* Hf4MnRh3 [P4/mmm], (110) surface, 4.5 Å film: DFT (r2SCAN) net spin moment 0.33 Bohr magnetons per atom
* Sr2AgGa3Al4 [P-4m2]: DFT (LDA) (remark: doubtful) density of states N(E) averaged over approximately E_F ± 0.4 eV 0.270 states/eV per atom
* intermetallic RhPd₃ [I4/mmm], (100) facet, 7.7 Å thick layer: hybrid DFT (HSE06) calculated energy gap 0.00 eV
* CrIn₂S₄ (chromium indium sulfide) [Imma]: PET-OMat-S (machine-learned potential) heat of formation -0.56 eV per atom
* In16PoS15Se8 [Cm]: MS1 calculated maximum bandgap in the neighbourhood of the Fermi energy 1.915 eV, calculated HOMO-LUMO gap 1.915 eV
* InNH₅OF₄ [P1̄], neutral vacant fluorine site (Va_F) (site 4 of 4), 24 atoms/cell: hybrid DFT (HSE06) (remark: doubtful: the result may have an error that comes from the set-up or the analysis) mean outward relaxation of the nearest neighbours around the defect 0.183 Å
* Ni₆In₂C (nickel indium carbide) [P4/mmm], substitutional nitrogen on the carbon site (N_C), sublattice concentration 1/4: HSE12 density of states N(E) averaged over approximately E_F ± 0.4 eV 0.385 states/eV per atom
* Sc₂N (scandium nitride) [P6₃mc]: hybrid DFT (HSE06) density of states N(E) averaged over approximately E_F ± 0.2 eV 0.546 states/eV per atom
* TaWS2Te2 [P-6m2]: r2SCAN+D3(BJ) density of states N(E) averaged over approximately E_F ± 0.4 eV 0.630 states/eV per atom
* tetragonal perovskite SnTiO₃, substitutional aluminum on the tin site (Al_Sn), doped with 10% aluminum: hybrid DFT (HSE06) calculated maximum bandgap in the neighbourhood of the Fermi energy 2.115 eV, calculated HOMO-LUMO gap 0.000 eV, net magnetic moment of the simulation cell (spin only) 1 μ_B, max. atomic spin moment m_s 0.164 μ_B; vs lab value: undoped SnTiO3 (R-3): band gap = 1.82 eV (powder, diffuse reflectance)
* intermetallic Ag₅PdAl₉ [R3]: PET-MAD-S 1.6 (machine-learned potential) volume per atom 17.4 Å³ per atom
* intermetallic Pt₃Ga, film, in (101) orientation,, ~9 Å thick, outermost Pt replaced by Pd: DFT (r2SCAN) work function Φ 4.89 eV
* Ti4CO5 [C2/m]: PBEsol+DMFT largest long-lived d-shell local moment in the paramagnetic state 0.122 μ_B, largest unscreened (instantaneous) d-shell local moment 1.390 μ_B, mass enhancement m*/m 1.182
* Nb₃S₂ (niobium sulfide) [I4/mmm]: r2SCAN+D3(BJ) length of lattice vector a 3.331 Å, unit cell dimension c 15.18 Å, theoretical density 6.760 g/cm³, mean nearest-neighbour (NN) spacing 2.550 Å, mean S–neighbor distance (5 nearest neighbors) 2.550 Å
* ZrAg2 [I4/mmm], (100) surface, 3.5 Å film: r2SCAN+SOC density of states N(E) averaged over approximately E_F ± 0.2 eV 0.620 states/eV per atom
* Ni4Cu3Al [I4/mmm], (100) surface, 5.4 Å film: N12 work function Φ 4.51 eV